Computed values

* MgCdZn2S4 (P3m1), In(Cd) defect, 1 in 4: PBEsol substitution energy 1.11 eV
* HfCrP (P-62m): PBEsol formation energy -1.00 eV/atom
* V2Cr3 (I4/mmm), neutral vanadium on the Cr site (14-fold site), 25-atom cell, V-rich: SCAN+rVV10 (remark: doubtful: it includes the strain energy of another functional's geometry) formation energy -0.11 eV
* hexagonal perovskite NaBa3Ru2O9, Ir(Ru) defect, 1 in 4: r²SCAN (remark: not the ground state; doubtful) lattice constant a 5.870 Å, lattice constant c 14.52 Å, mean distance from the doped site to its 6 nearest neighbours 1.941 Å, change in volume per atom 0.246 %
* HfFeGe (P4/nmm), (001) surface, 6.2 Å film: PBEsol ionization energy 3.47 eV
* Mo3Zn (Pm-3n), neutral O interstitial, 32-atom cell: r²SCAN largest shift of a host atom 0.201 Å
* Ca8Pt16Al11GaSi4 (Imm2): PBEsol density of states within about 0.4 eV of the Fermi level 0.462 states/eV per atom
* MgZn6S3Te4 (Cm): AK13 computed widest gap near the Fermi level 2.346 eV, computed gap between filled and empty levels 2.346 eV
* Bi2S3 (R-3c), (0001) surface, 12.4 Å film: r²SCAN surface energy 0.33 J/m2
* ordered Cs2Te2.5Se0.5 (Cm): PBEsol formation energy -0.74 eV/atom
* RbBeCl3 (Cmc21), (010) surface, 20.6 Å film: r²SCAN ionization energy 7.16 eV
* NpCu2Ge2 (I4/mmm), (100) surface, 8.0 Å film: PBEsol (remark: doubtful) density of states within about 0.2 eV of the Fermi level 1.776 states/eV per atom, spin polarisation near the Fermi level 80.44 %
* zincblende BAs, Sb(B) defect, 1 in 27: r²SCAN lattice constant a 4.838 Å, mean distance from the doped site to its 4 nearest neighbours 2.498 Å, change in volume per atom 3.456 %
* Sn3O4 (P21/c), Pb substituting for Sn (3-fold site), 1 in 12: optB88-vdW computed widest gap near the Fermi level 1.975 eV, computed gap between filled and empty levels 1.975 eV; vs experiment: Sn3O4 (P21/c): band gap 2.61 eV (nanostructure, diffuse reflectance)
* Pd2Si (Fm-3m): r²SCAN formation energy -0.62 eV/atom; vs experiment: Pd2Si (P-62m): formation enthalpy -240.2 kJ/mol
* Cd4SSe2Te (Amm2): HSE12 mean electron effective mass 0.13 m_e
* KZnP (P63/mmc), (11-20) surface, 8.1 Å film: r²SCAN+rVV10 electron affinity 2.19 eV
* Sr3Au2Sn (P4/mmm), (110) surface, 10.7 Å film: HSE12 density of states within about 0.2 eV of the Fermi level 0.417 states/eV per atom
* L12 CrPt3 (Pm-3m), Co substituting for Cr, 1 in 8: r²SCAN+rVV10 (remark: doubtful) net spin moment of the cell 23.64 μB
* Th2Ge (I4/mcm): PBEsol computed band gap 0.00 eV
* ordered RhGe0.75Si0.25 (Pm), Al(Ge) defect (site 3 of 3), 1 in 12: HISS density of states within about 0.4 eV of the Fermi level 0.302 states/eV per atom
* bilayer manganite Sr2LaMn2O7, neutral Vac(O) defect (site 1 of 3), 48-atom cell: r²SCAN density of states within about 0.4 eV of the Fermi level 0.104 states/eV per atom, spin polarisation near the Fermi level 99.79 %, net spin moment of the cell 30 μB, largest spin moment on one atom 3.356 μB
* Au6Cu7 (R-3m), (10-11) surface, 12.6 Å film: BEEF-vdW (remark: doubtful) density of states within about 0.2 eV of the Fermi level 0.325 states/eV per atom
* CuMoO4 (Cmcm), neutral O(i) defect, 36-atom cell: PBEsol net spin moment of the cell 6 μB, largest spin moment on one atom 0.633 μB
* Ti2PdSi2 (P4/mbm), (100) surface, 12.4 Å film: r²SCAN mean distance to the nearest neighbour 2.453 Å, distance between the film's outermost nuclei 11.25 Å, shortest distance between two atoms 2.315 Å
* Hf3Ti2Se8Te2, Sb(Se) defect (site 1 of 8) in a sheet, 1 in 16: PBEsol computed gap between filled and empty levels 0.000 eV
* SbAlTe3 (P2_1/m), (010) surface, 4.0 Å film: HSE06 electron affinity 3.57 eV
* TaTcIrAl (F-43m), (110) surface, 8.7 Å film: LDA (remark: doubtful: it includes the strain energy of another functional's geometry) surface energy 2.98 J/m2
* Sr2UCuAgS5 (Cm): PBEsol volume 21.7 Å³/atom
* CaAlSiN3 (P21), neutral Si vacancy, 36-atom cell: DD-r²SCANH (remark: doubtful) computed widest gap near the Fermi level 2.368 eV; vs experiment: undoped CaAlSiN3 (orthorhombic, Cmc21): band gap 4.91 eV
* Sn2ZnO3 (Pmmn), nanosheet, 2 layers: r²SCAN+D3(BJ) ionization energy 4.68 eV
* SrTeO4 (Pbcn), (100) surface, 8.4 Å film: HSE06 electron affinity 4.35 eV